r²SCAN predicts that BaO3Ta (Pm-3m, #221) has a volume per atom of 13.7 Å^3/atom. PBEsol predicts that K2NiH4 (I4/mmm) has a volume per atom of 12.5 Å^3/atom. SevenNet-0 (machine-learned potential) predicts that AgCu4NiSn2 (Pm, #6) ((010) in-plane biaxial strain of +2%) has a volume per atom of 15.1 Å^3/atom. PBEsol gives FeNi9Cu2 (P4/mmm) (-1.2% uniaxial strain along [001]) a volume per atom of 10.5 Å^3/atom. PBEsol gives ordered Hf0.25Zr0.25Ti0.5O2 (Pm, #6) a volume per atom of 11.3 Å^3/atom. vdW-DF2 predicts that Cl2H5P (Imm2, #44) has a volume per atom of 19.1 Å^3/atom. PBEsol gives Mg2NiAu3Zn10 (Cm) a volume per atom of 15.2 Å^3/atom. PBEsol gives OTi2Zr2 (P4/mmm, #123) ((110) in-plane biaxial strain of -0.8%) a volume per atom of 16.0 Å^3/atom. r²SCAN gives FeIr4La2Sn3 (P-4m2, #115) a volume per atom of 21.1 Å^3/atom. PET-OMat-S (machine-learned potential) gives F2MoOTl (Imma, #74) (Imma configuration) (remark: doubtful: it relaxed to a cell whose proportions differ from the given one's by over 8%) a volume per atom of 16.0 Å^3/atom. PBEsol gives ScTiP2 (P4/mmm) a volume per atom of 16.4 Å^3/atom. HISS gives Al4Cu5Pt (P3m1, #156) a volume per atom of 13.8 Å^3/atom. PBEsol gives ordered Sc0.5Al0.25Ga0.25N (Pm, #6) (at 5 gigapascals) a volume per atom of 11.5 Å^3/atom. r2SCAN+rVV10 gives C4H10Cl2N10Zn (C2/c, #15) (at 12 gigapascals) a volume per atom of 8.0 Å^3/atom. Experimentally, C4H10Cl2N10Zn (C2/c) at ambient pressure has a volume of 11.06 Å³/atom (120 K, diffraction). PBEsol predicts that ordered Sn0.5Si0.375Ge0.125 (P3m1, #156) ((0001) in-plane biaxial strain of -0.75%) has a volume per atom of 26.8 Å^3/atom. PBEsol predicts that FeMnNi4Pd2 (P4/mmm, #123) ((001) in-plane biaxial strain of +1%) has a volume per atom of 12.0 Å^3/atom.